Computed values

LiCu4As2 [R-3m] by r2SCAN → crystallographic density Dx 6.60 g/cm³, energy relative to competing phases 11 meV per atom, cohesive energy Ec 3.45 eV per atom, DOS at EF 0.28 per eV per atom
CGa₂Mo₂ [P6₃/mmc] by r2SCAN → mean specific surface energy of the Wulff polyhedron 1.76 J/m², largest {hkl} Wulff area fraction 46 %, flatness of the equilibrium crystal habit 1, equilibrium crystal shape (ECS) elongation 1.22, equilibrium crystal shape (ECS) sphericity Ψ 0.93, formation energy of a 5 nm nanoparticle 0.054 eV per atom
BiP₆Sb [P2₁3] by HSE06 → calculated VBM–CBM gap 2.24 eV
BNi₉Sr₂ [P6/mmm] by r2SCAN → bulk elastic modulus 130 GPa
F₄InO₂Sb [P2₁/c] by r²SCAN+rVV10 → enthalpy of formation -2.30 eV per atom
Ni3BeAlSi [P3m1] by r2SCAN → bulk elastic modulus 197 GPa
Li3TeF [Pm-3m] by r²SCAN+rVV10 → bulk elastic modulus 44 GPa
CsTe₄Y₃ [R3m] by r²SCAN+rVV10 → crystallographic density Dx 5.61 g/cm³, energy relative to competing phases 18 meV per atom, cohesive energy Ec 4.59 eV per atom, DOS at EF 0.32 per eV per atom
kyanite-type Al2GeO5 [P-1] by r2SCAN → bulk elastic modulus 176 GPa
BPd₆Zn₂ [Fm3̄m] by r2SCAN → net spin moment 0.00 μ_B/atom
CuNaS₂ [C2/m] by r2SCAN → enthalpy of formation -0.61 eV per atom
Ag₄Ba₃ [C2/m] by r²SCAN+rVV10 → enthalpy of formation -0.24 eV per atom
3R-cuprous ferrite by r2SCAN → volume per atom 11.3 Å^3/atom; vs experimental value: volume = 11.41 Å³/atom (diffraction)
Li2Ta2Mo3Si2N10 [R3m], (0001) surface by PBEsol → surface energy γ 0.01 J/m²
double perovskite Ba₂O₆OsY by r2SCAN → crystallographic density Dx 7.36 g/cm³, energy relative to competing phases -100 meV per atom, cohesive energy Ec 6.11 eV per atom
BaGe₂LaPd₄Si₂ [P4/mmm] by r2SCAN → net spin moment 0.00 μ_B/atom
Hf₂Ir₂Rh₅Sb₇Ta₄(1̄11) [P1] by r2SCAN (remark: may be polar) → surface energy γ 1.82 J/m²
BiIn₃Te₄ [I4/mmm] by r²SCAN+rVV10 → enthalpy of formation -0.32 eV per atom
As₃SbSe₆ [P2₁/m] by r²SCAN+rVV10 → calculated VBM–CBM gap 0.63 eV
HfLaO₆Ta [Pna2₁] by HSE06 → volume per atom 13.3 Å^3/atom
Bi₂O₄Sr [Pbam], nonmagnetic calculation by r²SCAN+rVV10 → enthalpy of formation -1.79 eV per atom
Fe₂GeSiZr₂ [Pmma] by r2SCAN → crystallographic density Dx 6.82 g/cm³, energy relative to competing phases 4 meV per atom, cohesive energy Ec 5.53 eV per atom, DOS at EF 0.53 per eV per atom
CsBaTi5NbSb8 [Fmm2] by r²SCAN+rVV10 → crystallographic density Dx 6.43 g/cm³, cohesive energy Ec 4.20 eV per atom, DOS at EF 0.363 per eV per atom
ZrCu4Zn [F-43m], interstitial H by r2SCAN → single-atom hydrogen binding energy in the host -0.47 eV, volume change on inserting one H atom 3.0 Å^3, Δμ_tot of the cell upon incorporation of a single H atom 0.00 Bohr magnetons